Q: What does r²SCAN+rVV10 give for TlTaS₃ (Pnma)?
A: The G is 20 GPa and the elastic modulus is 52 GPa.

Task: estimate the r²SCAN+U+rVV10 result for Tl₃Fe₂Br₂Cl₇ (Cm).
Answer: mean atomic volume 25.9 Å³ per atom

Task: estimate the r²SCAN+U result for CsCoCl₄ (F222).
Answer: calculated Eg (direct) 1.70 eV

Task: estimate the PBEsol result for Ra2GdBiO6 (Fm-3m) (compare: elements).
Answer: DFT energy gap at the PBEsol level 1.80 eV

Task: estimate the HSE06 result for LaAuO₃ (P2/c).
Answer: calculated band gap Eg 3.21 eV

Q: What does r²SCAN+rVV10 give for EuF2 (Fm-3m) (remark: the magnetic order is undecided)?
A: The largest atom-resolved magnetic moment is 6.77 Bohr magnetons, the magnetisation μ0M is 1.69 T, the unsigned degree of spin polarisation at EF is 100 % and the energy of the lowest non-ferromagnetic order relative to the ferromagnetic state is 1.3 meV per magnetic atom.

Q: What does r²SCAN give for Pd₂Si (Pnma)?
A: The ρ_calc is 9.39 g/cc, the formation energy with respect to competing phases is -101 meV atom⁻¹, the E_coh is 4.97 eV/atom and the Fermi-level density of states is 0.19 per eV per atom.
When Pd2Si (P-62m) is measured, the density is 9.59 g/cm³.

Q: What does r²SCAN give for HgHfO₃ (R3̄c)?
A: The calculated band gap Eg is 1.84 eV.

Task: estimate the r²SCAN+U result for CoZrF₆ (R3̄m).
Answer: mean atomic volume 16.5 Å³ per atom
Experimentally, CoZrF6 (R-3) has a volume of 15.07 Å³/atom (diffraction).

Q: What does r²SCAN give for GaVO₄ (Fd3̄m)?
A: The calculated band gap Eg is 3.43 eV.

Q: What does r²SCAN give for NaTlTc2O8 (I-4)?
A: The mean atomic volume is 16.0 Å³ per atom.

Task: estimate the HSE06 result for RhPSe (R3).
Answer: calculated Eg (direct) 2.21 eV